First-principles data

[r²SCAN] MgAg2 (Immm, No. 71), (001) facet, 13.3-Å-thick slab: work function = 4.17 eV
[revPBE+D3(BJ)] cubic Na3SbSe4 (I-43m), (001) surface, 18.5 Å film: ionization potential = 5.72 eV
[PET-MAD-S 1.6 (machine-learned potential)] In3PAsSb (Imm2): lowest optical phonon at the zone centre (negative if imaginary) = 47.22 cm⁻¹
[GGA-PBE] LiGaSSe (P3m1, No. 156), neutral sulfur-site vacancy, 36-atom supercell, referenced to the pure elements (remark: doubtful): defect formation energy = 2.23 eV
[PBE+D3(BJ)] W3MoS4Se4 (Pm), neutral Se-on-W antisite (site 1 of 3), 24-atom cell, from the pure elements: defect formation energy = 5.49 eV
[PET-OMat-S (machine-learned potential)] CoPdNi4Si12 (Cmmm, No. 65): volume = 13.6 Å³ per atom
[r²SCAN] CuSe (F-43m, No. 216), (110) facet, 7.6-Å-thick slab: density of states within about 0.2 eV of the Fermi level = 0.791 states/eV per atom
[r2SCAN+rVV10] LaNi2P2 (I4/mmm, No. 139), (100) facet, 5.9-Å-thick slab (remark: doubtful: it includes the strain energy of another functional's geometry): surface energy = 1.63 J/m²
[LDA] GaS (P63mc, No. 186), nanosheet, thickness of 2 layers: computed band gap = 1.94 eV [measured: GaS (hexagonal layered, P63/mmc): optical gap 3.02 eV (few layers, film, 2 layers, UV-visible absorption spectroscopy)]
[r²SCAN] CoNi2PdSi8 (Pmm2): volume = 13.5 Å³ per atom
[GGA-PBEsol] alpha′-Ag3In (Pm-3m, No. 221), copper substituting for silver, on 1 of 24 sublattice sites (remark: doubtful): density of states within about 0.4 eV of the Fermi level = 0.313 states/eV per atom
[GGA-PBEsol] rocksalt YBi, (001) facet, 6.3-Å-thick slab (remark: doubtful: it includes the strain energy of another functional's geometry): surface energy = 0.58 J/m²
[PET-OMAD-S (machine-learned potential)] ZrCuSiAs (P4/nmm, No. 129), (100) facet, 3.6-Å-thick slab: surface energy = 1.52 J/m²
[GFN1-xTB (tight binding)] GeSi11 (Cm, No. 8), gallium substituting for silicon (site 3 of 11), on 1 of 33 sublattice sites: computed widest gap near the Fermi level = 0.255 eV, computed gap between filled and empty levels = 0.000 eV
[GGA-PBEsol] Cd2ZnS3 (Imm2, No. 44), neutral cadmium-site vacancy, 30-atom supercell, referenced to the pure elements (remark: doubtful: it includes the strain energy of another functional's geometry): defect formation energy = 4.05 eV
[GGA-PBE] W2Mo5, (0001) thin film, slab thickness ca. 13 Å, Miller indices {111} referred to the underlying cubic lattice: work function = 3.96 eV